| formula | space group | functional | result | experiment |
|---|---|---|---|---|
| V3Mo(PO4)6 | P1 | r²SCAN+U | K0 62 GPa | - |
| tetragonal Fr3Hg2Cl7 (francium mercury chloride) | I4/mmm | r²SCAN+rVV10 shifted to the HSE06 gap | static index of refraction (electronic only) 1.90; high-frequency dielectric constant ε∞ 3.60; RI at 589 nm 1.98; optical anisotropy Δn in the long-wavelength limit 0.000; birefringence Δn at 589 nm 0.007; direct optical absorption onset E_onset at 1 μm⁻¹ 2.81 eV | - |
| hexagonal Ti-Fe-Ir compound Ti2Fe3Ir | P63/mmc | r²SCAN | volume-normalized absorption cross section of a small nanosphere in water (400–700 nm) 12 μm²/μm³; volume-normalized absorption cross section of a small nanosphere in water (700–1350 nm) 3.7 μm²/μm³ | - |
| monoclinic TbMoO4Cl | C2/m | r²SCAN | hole effective mass along the c axis 0.57 mₑ | - |
| SrMnC | P4/nmm | r²SCAN+rVV10 | lightness in the CIE L*a*b* color space 69; a* value 5; yellowness (b*) 18; CIELAB chroma 18 | - |
| monoclinic BaGa2Si2O8 | C2/c | r²SCAN | cell volume per atom 14.8 Å^3/atom | volume = 14.71 Å³/atom (diffraction) |
| tetragonal Ca4La2Sb3O2 | I4/mmm | r²SCAN+rVV10 | Vzz(Ca) -2.86 ×10²¹ V/m²; electric field gradient asymmetry η at the calcium nucleus 0.44; magnitude of e²qQ/h at the Ca site 2.83 MHz; highest Ca NQR frequency 0.594 MHz; Vzz(La) -11.7 ×10²¹ V/m²; electric field gradient asymmetry η at the lanthanum nucleus 0.00 | - |
| orthorhombic SrCaZnP2 (strontium calcium zinc phosphide) | Cmc21 | r²SCAN | elastic stiffness C11 131 GPa; elastic stiffness C12 38.9 GPa; elastic stiffness C13 29.6 GPa; elastic stiffness C22 101 GPa; elastic stiffness C23 39.6 GPa; elastic stiffness C33 65.8 GPa | - |